With PBEsol, we obtain for Ba1 Ca1 Ir1 La2 [P4/mmm, No. 123] (remark: without LO-TO splitting) a highest-frequency Γ mode without LO–TO splitting of 196 cm⁻¹.
Calculations on Al2Sn2Se3S [Fmm2] (-1.5% uniaxial strain along [010]) with LDA yield a DOS near E_F (about ±0.2 eV) of 0.247 states/eV per atom, an energy relative to the unstrained structure of 0.641 meV/atom and a uniaxial stress σ (positive in tension) of -0.613 GPa.
With HSE06, we obtain for HfSi3C4 [Amm2] (on the lattice of TiSi3C4) a computed bandgap of 1.79 eV.
With LAK, we obtain for Mo2 Nb4 Ta3 [P-3m1, No. 164] a computed bandgap of 0.00 eV.
Calculations on In7 Sn2 [P-31m, No. 162] with HSE06 yield a lowest optical phonon frequency at Γ (imaginary shown as negative) of 31.64 cm⁻¹.
With PBEsol, we obtain for CrCu3Te4 [P-43m] a volume of 24.5 A^3/atom.
Calculations on Ti2 V1 Zn1 [Cmmm, No. 65] with AM05 yield a DOS near E_F (about ±0.4 eV) of 1.377 states/eV per atom.
With PBEsol, we obtain for Al3 N4 Sc1 [P3m1, No. 156] (remark: without LO-TO splitting) a highest-frequency Γ mode without LO–TO splitting of 795 cm⁻¹.
With PET-OMat-S (machine-learned potential), we obtain for Au4 Nb1 [I4/m, No. 87] (under uniaxial strain of -0.8% in the [001] direction) a lowest optical phonon frequency at Γ (imaginary shown as negative) of 68.85 cm⁻¹.
Calculations on Pd3 Sc2 Zr1 [Immm, No. 71] with BEEF-vdW yield a DOS near E_F (about ±0.4 eV) of 0.712 states/eV per atom.
Calculations on As1 Ru2 Si1 Sr1 [I4mm, No. 107] with r²SCAN yield a computed bandgap of 0.00 eV.
With WC, we obtain for K1 Li1 Te2 Zn1 [I-4m2, No. 119] a computed bandgap of 1.48 eV.
With HSE06, we obtain for Pd4Se [P-421c] a volume of 15.7 A^3/atom.
With r²SCAN, we obtain for Th3P4-type Zr3N4 (-2% biaxial strain parallel to (001)) a computed bandgap of 0.90 eV. When unstrained Zr3N4 (cubic Th3P4 type, I-43d) is measured, the band gap is 1.6 eV (direct; spectroscopy combined with theory, soft X-ray spectroscopy).
With vdW-DF, we obtain for WC-type ZrSe [P-6m2, No. 187] a DOS near E_F (about ±0.2 eV) of 0.107 states/eV per atom.
With r2SCAN+D3(BJ)-ATM, we obtain for Na [Im-3m, No. 229] (-1.5% biaxial strain parallel to (111)) (remark: doubtful: the k-mesh, or the interpolation on it, may be too coarse) a volume of 35.7 A^3/atom. As measured, unstrained Na (Im-3m) has a volume of 39.49 Å³/atom (293 K, diffraction).
Calculations on Pd1 Pt1 Sr4 [P-1, No. 2] with MACE-MPA-0 (machine-learned potential) yield a volume of 40.2 A^3/atom.
With HSE06+D3, we obtain for C2 Hg1 N2 S2 [C2/m, No. 12] (under 1.5 GPa pressure) a lowest optical phonon frequency at Γ (imaginary shown as negative) of 18.46 cm⁻¹.
Calculations on Al3 As3 In2 P2 [R3m, No. 160] (under 3 GPa pressure) with AM05 yield a volume of 23.3 A^3/atom.
Calculations on Hf1 Hg1 O3 [R-3c, No. 167] with rev-vdW-DF2 yield a computed bandgap of 1.44 eV.
Calculations on Ag1 Cu1 S4 Si1 Zn1 [I-4, No. 82] with PBEsol (remark: doubtful) yield a mean high-frequency relative permittivity of 7.488 and a long-wavelength index of refraction (isotropic average) of 2.736.
Calculations on Al2TeSeAt2 [P-1] with LDA yield an incompressibility of 14 GPa.
With HSE06, we obtain for Mg3 Ti4 [P6/mmm, No. 191] a DOS near E_F (about ±0.2 eV) of 0.961 states/eV per atom.
With r²SCAN, we obtain for zircon-type YAsO4 [I41/amd, No. 141] a maximum zone-centre phonon frequency ω_max of the modelled cell of 895.1 cm⁻¹.
With r²SCAN, we obtain for Fe2 Ni1 Si1 [Imm2, No. 44] a mass density of 7.412 g/cm3, an average distance from each atom to its closest neighbor of 2.435 Å and an average nearest-neighbor distance around Ni (CN = 8) of 2.435 Å.
With SevenNet-l3i5 (machine-learned potential), we obtain for Al1 Ni2 Y2 [Immm, No. 71] (with the lattice vectors of Er2Ni2Al) (remark: without LO-TO splitting) a highest-frequency Γ mode without LO–TO splitting of 293 cm⁻¹.
With Stillinger-Weber (force field), we obtain for Cd3 Hg2 Se2 Te3 [R3m, No. 160] an elastic tensor component C44 of 17.95 GPa, a Voigt-Reuss-Hill Poisson ratio ν_VRH of 0.311, a longitudinal sound velocity v_l (polycrystalline) of 3.279 km/s, a v_t (polycrystal) of 1.717 km/s and a Debye temperature (elastic) of 181.3 K.
With PET-OMat-S (machine-learned potential), we obtain for Ag1 Cu3 Mg1 Sc1 [R3m, No. 160] a volume of 15.8 A^3/atom.
With PBEsol, we obtain for Cd1 Mg2 O4 Zn1 [R3m, No. 160] an elastic tensor component C13 of 97.92 GPa, an elastic tensor component C33 of 300.9 GPa, an elastic tensor component C44 of 68.33 GPa, a Voigt-Reuss-Hill Poisson ratio ν_VRH of 0.291, a longitudinal sound velocity v_l (polycrystalline) of 6.702 km/s and a v_t (polycrystal) of 3.640 km/s.
With r2SCAN+D4, we obtain for Cd1 In1 Li1 Se3 [Cm, No. 8] (remark: doubtful: it includes the strain energy of another functional's geometry) a heat of formation of -0.93 eV per atom.
With r²SCAN, we obtain for Sr4AsP11 [P1] (on the lattice of Ba4AsP11) a computed direct band gap of 1.747 eV.
With PBEsol, we obtain for In2 La1 Ni4 Sc1 [P-6m2, No. 187] an incompressibility of 98 GPa.